- Ga₄TeSe₃ in Pmn2₁, sulfur dopant on a tellurium site, substituted fraction x = 1/4: HSE06+D3(BJ) calculated widest DOS gap near the Fermi level EF 1.669 eV, calculated ε(lowest unoccupied) − ε(highest occupied) 1.669 eV
- Rb2KTlBr4 in P2/m, neutral Rb vacancy (site 1 of 2), 32-atom cell: WC calculated widest DOS gap near the Fermi level EF 3.469 eV, calculated ε(lowest unoccupied) − ε(highest occupied) 0.000 eV
- Cd2Zn2S3Se in Fmm2, neutral S vacancy (site 2 of 2), 32-atom cell: HSE06 calculated widest DOS gap near the Fermi level EF 1.969 eV, calculated ε(lowest unoccupied) − ε(highest occupied) 1.969 eV
- CuCrGeS4 in C2/m, neutral S-on-Ge antisite, 28-atom cell: PBE0 calculated widest DOS gap near the Fermi level EF 1.591 eV, calculated ε(lowest unoccupied) − ε(highest occupied) 1.591 eV, net spin magnetisation per cell 0.000 μ_B, max. atomic spin moment ms 2.923 μ_B
- Zn₄S₃Te in P4̄m2: HISS+SOC calculated widest DOS gap near the Fermi level EF 2.385 eV, calculated ε(lowest unoccupied) − ε(highest occupied) 2.385 eV
- NaAlP₂Se₆, arsenic dopant on a phosphorus site in a sheet, 25% As doping: GW (G0W0@r²SCAN) calculated widest DOS gap near the Fermi level EF 3.851 eV, calculated ε(lowest unoccupied) − ε(highest occupied) 3.851 eV
- Ge₅S₂Se₂Te in Cm, neutral germanium vacancy (next to 1 S, 3 Se and 2 Te), 30 atoms per supercell: HSE06 calculated widest DOS gap near the Fermi level EF 0.480 eV, calculated ε(lowest unoccupied) − ε(highest occupied) 0.000 eV
- HfGeO4 in I41/a, Zn substituting for Ge, 1 in 4: HISS calculated widest DOS gap near the Fermi level EF 4.108 eV, calculated ε(lowest unoccupied) − ε(highest occupied) 2.540 eV, net spin magnetisation per cell 2 μ_B, max. atomic spin moment ms 0.779 μ_B
- In2Si2O7 in C2/m, Rh substituting for In, 1 in 8: r²SCAN+D3(BJ)-ATM calculated widest DOS gap near the Fermi level EF 2.483 eV, calculated ε(lowest unoccupied) − ε(highest occupied) 2.483 eV
- CsHS (cesium bisulfide) in I4/m, chlorine dopant on a sulfur site, substituted fraction x = 1/8: PBEsol calculated widest DOS gap near the Fermi level EF 3.040 eV, calculated ε(lowest unoccupied) − ε(highest occupied) 0.000 eV
- Pb₃Sn₃Se₂Te₄ in C2/m, indium dopant on a tin site (site 2 of 2), 11.1% In doping: r2SCAN (remark: doubtful: the cells may differ in a second way, such as a distortion that only some of them made, so their differences needn't come from the stated change) calculated widest DOS gap near the Fermi level EF 0.310 eV
- RbKSr₂I₆ in R3, tellurium dopant on an iodine site (site 1 of 2), substituted fraction x = 1/18: HSE06 calculated widest DOS gap near the Fermi level EF 2.716 eV, calculated ε(lowest unoccupied) − ε(highest occupied) 1.365 eV, net spin magnetisation per cell 1 μ_B, max. atomic spin moment ms 0.711 μ_B
- Cs₂PbGeBr₆ in I4/mmm: r2SCAN calculated widest DOS gap near the Fermi level EF 1.363 eV, calculated ε(lowest unoccupied) − ε(highest occupied) 1.363 eV
- K2PdF3Cl in Amm2, neutral Cl vacancy, 28-atom cell: HSE06 (remark: doubtful) calculated widest DOS gap near the Fermi level EF 2.570 eV
- Ba2ThCu2S5 in C2/m, neutral S-on-Cu antisite, 30-atom cell: DSH (remark: doubtful) calculated widest DOS gap near the Fermi level EF 1.838 eV; vs measured: undoped Ba2ThCu2S5 (C2/m): band gap = 1.86 eV (single crystal, single-crystal optical measurement)
- CuAlTe₂ (copper aluminium ditelluride) in I4̄2d: HSE12s calculated widest DOS gap near the Fermi level EF 2.335 eV, calculated ε(lowest unoccupied) − ε(highest occupied) 2.335 eV; vs measured: band gap = 2.06 eV (approximate)